CrBi₁₁F₃₆ (1 1 1̄) surface [C2] by GGA-PBEsol (remark: perhaps lowered by a distortion) → surface energy 0.36 J/m2
yavapaiite-type BaSnP₂O₈ by HSE → formation energy -2.48 eV/atom
hexagonal antiperovskite Ba3SbN [P63/mmc], neutral N vacancy, N-rich by r²SCAN → formation energy 2.78 eV
AlGa₂Ti₂ (3 1 0) surface [P4/m] by r²SCAN → work function 4.14 eV
Pd₅GeBi [P4/mmm] by r²SCAN → volume 16.8 Å³/atom
Zr2Ir3Si5 [Ibam], (101) surface by the study of adsorption in HSE06 (starting from r2SCAN's structures) → adsorption energy of CO by HSE06 -1.713 eV
Hf3N [R-3c] by r2SCAN+rVV10 → density 13.28 g/cm³, cohesive energy 7.28 eV/atom, states at Fermi level 0.652 per eV per atom
Ni₅Co₅Fe₂ (3 1 1) surface [C2/m] by r²SCAN → adsorption energy of H by r2SCAN -0.66 eV, adsorption energy of O by r2SCAN -0.50 eV, adsorption energy of H less that of O by r2SCAN -0.17 eV
Ru₅W (101̄3) surface [P6̄2m] by r²SCAN → surface energy 3.19 J/m2
IrMg₂CuO₆ [P2₁/c] by r²SCAN → largest atomic moment 0.89 μB, magnetisation 0.00 T, size of the spin polarisation at Fermi level 0.00 %, lead of parallel spins over the best other order -22 meV per magnetic atom
Tl₄Y₁₀C₃ [I4/mmm] by r²SCAN (remark: the magnetic order is undecided) → largest atomic moment 0.13 μB, magnetisation 0.04 T, size of the spin polarisation at Fermi level 53 %
YBaLiTe₃ [Cmcm] by HSE → theoretical least direct gap 1.78 eV, theoretical band gap with spin-orbit coupling 1.29 eV
Al₂RhNi (1 0 2) surface [P4/mmm], nonmagnetic calculation by r²SCAN → surface energy 1.83 J/m2
BeSiSb₂ [I4̄2d] by r2SCAN+rVV10 → surface energy of the lowest termination of the easiest face 0.69 J/m²
Hf8Zr2NiSb5 [I422] by r²SCAN → mean energy of a set of vacancies 1.81 eV
PbPd₂BaAs (1 1 0) surface [I4/mmm] by r²SCAN → surface energy 0.65 J/m2
Hf2GeP [P63/mmc] by r²SCAN → bulk modulus 133 GPa
LaGaTe2 [P21/m] by r2SCANh → volume 29.9 Å³/atom
TiFePd6 [P4/mmm] by r²SCAN → bulk modulus 191 GPa
Sn₂Pt [Pnnm] by r²SCAN → bulk modulus 88 GPa
Au₄Pd₄Mg [I4/mmm] by r²SCAN → shear modulus 47 GPa, Young's modulus 128 GPa
AlYN₂ (1 0 0) surface [Pna2₁] by r²SCAN → surface energy 1.51 J/m2
As2TeSe6 [C2/m] by vdW-DF3-opt2 → volume 24.0 Å³/atom
Ga₃AsTe₃ [Cm] by r2SCAN+rVV10 → shear modulus 27 GPa, Young's modulus 67 GPa
OsRuZr₂ [Fm3̄m] by r²SCAN → magnetic moment 0.00 μB/atom
tetragonal Cr₂B, dilute limit of Cu doping by r²SCAN → heat of solution of Cu 1.20 eV, heat of solution of Cu at saturation 1.20 eV, change of volume by one atom of Cu 0.5 Å³, excess of the heat at saturation over that from the element 0.00 eV
Nb₂Ba₄O₉ [P6̄2m] by r²SCAN → density 5.61 g/cm³, cohesive energy 6.24 eV/atom
Pt₂SrAs₂ (3 0 2) surface [P2₁/c] by r²SCAN → surface energy 0.68 J/m2
GaMgAgSe₃ (1 1 2) surface [Cm] by r2SCAN+rVV10 → surface energy 0.51 J/m2
tetradymite-type Sb₂Te₂Se by rev-vdW-DF2 → volume 31.0 Å³/atom [expt.: volume 30.32 Å³/atom (302 K, diffraction)]
Sc16MgAl47 [I4/mmm] by r²SCAN → density 3.04 g/cm³, energy above competing phases 2 meV/atom, cohesive energy 4.14 eV/atom, states at Fermi level 0.31 per eV per atom
Ta₂MgN₄ [Cmcm], B interstitial defect by r²SCAN (remark: may include the filling of a band) → binding energy of one added B atom 0.95 eV